Computed values

DFT (r2SCAN) predicts that Pt4NiLa2As3 (P-4m2) has a zz component of the La electric-field-gradient tensor in its principal axis system of -2.86 ×10²¹ V/m², an EFG asymmetry parameter η at the La site of 0.90, an unsigned quadrupole coupling constant (QCC) of La of 14.2 MHz, a frequency of the uppermost La NQR line of 2.79 MHz, a zz component of the Ni electric-field-gradient tensor in its principal axis system of -2.39 ×10²¹ V/m² and an EFG asymmetry parameter η at the Ni site of 0.00.

r2SCAN with spin–orbit coupling gives C34H20F4O2 (P-1) a magnitude of the valence-band spin splitting of 0.00 meV, a linear-in-k valence-band spin-splitting parameter of 0.00 eV Å, a spin-splitting energy ΔE (CB) of 0.00 meV and a linear spin-splitting coefficient of the conduction band of 0.00 eV Å.

DFT (r2SCAN) predicts that PuBiLi2O6 (R-3) has a mean atomic volume of 12.9 Å^3/atom.

DFT (r2SCAN) gives Al3CuY2 (Cm) a mean Bader charge on yttrium atoms of 1.53 e, a mean Bader charge on copper atoms of -1.64 e and a mean Bader charge on aluminum atoms of -0.47 e.

DFT (r2SCAN) gives CrB-type GaNd a mass density of 6.74 g/cm3.

DFT (r2SCAN) gives TlTh2 (I4/mcm) a density of states at the Fermi energy of 0.84 per eV per atom.

DFT (r2SCAN) gives CrGePO (P4/nmm) a total magnetic moment per atom of 0.00 μB/atom.

DFT (r2SCAN) predicts that BiAuAs (P3m1) has an average Bader volume of Au of 23.1 Å3, an average Bader volume of Bi of 25.4 Å3 and an average Bader volume of As of 22.1 Å3.

hybrid DFT (HSE06) gives C18H10Cl2N2 (P2_1/c) a calculated E_g^dir of 2.91 eV and a bandgap calculated with spin–orbit coupling (SOC) of 2.86 eV.

r2SCAN+U predicts that monoclinic Co2Na2TeO6 has a maximum spin moment within an atomic sphere of 2.61 Bohr magnetons. In experiments on it, the ordered moment is 1.83 μB (for Co, 1.6 K, neutron powder diffraction).

DFT (r2SCAN) predicts that Ga2PdIr (P4/mmm) has an electronic density of states N(E_F) with SO coupling of 0.28 per eV per atom.

r2SCAN+rVV10 predicts that Sr3Rh2Pd2Sb4 (P-3m1) has a mean atomic volume of 25.9 Å^3/atom.

DFT (r2SCAN) predicts that PtFe2CrN (P4/mmm) has a mean atomic volume of 11.8 Å^3/atom.

r2SCAN shifted to the HSE06 gap gives Li2ZnH4 (Pnma) a direct-transition absorption onset at α = 1 × 10⁴ cm⁻¹ of 5.20 eV, a calculated optical absorption onset relative to E_g of 0.79 eV, a direct-transition absorption onset at α = 10 × 10⁴ cm⁻¹ of 5.36 eV, an optical absorption coefficient for vertical transitions at a wavelength of 589 nm of 0.00 per μm and an ideal solar conversion efficiency of a 0.5 micron thick PV cell without phonon-assisted absorption of 0.0 %.

DFT (r2SCAN) gives MgZn2-type Re2Sc (remark: metallic, and in good metals electrons carry most of the heat) an electronic contribution to the thermal conductivity at 300 K (Wiedemann–Franz law) of 19 W/m·K, a Pugh's ratio B/G of 3.05, a compressional wave velocity of 5.05 km s⁻¹, a transverse wave speed c_T of 2.41 km s⁻¹, an average sound velocity of 2.71 km s⁻¹, a Debye temperature (Θ_D) of 313 K and a theoretical minimum κ_L of 0.83 W/m·K.

DFT (r2SCAN) gives ScSrAsO (Pmc2_1) a mean Bader charge on strontium atoms of 1.51 e, a mean Bader charge on scandium atoms of 1.82 e, a mean Bader charge on arsenic atoms of -1.88 e and a mean Bader charge on oxygen atoms of -1.45 e.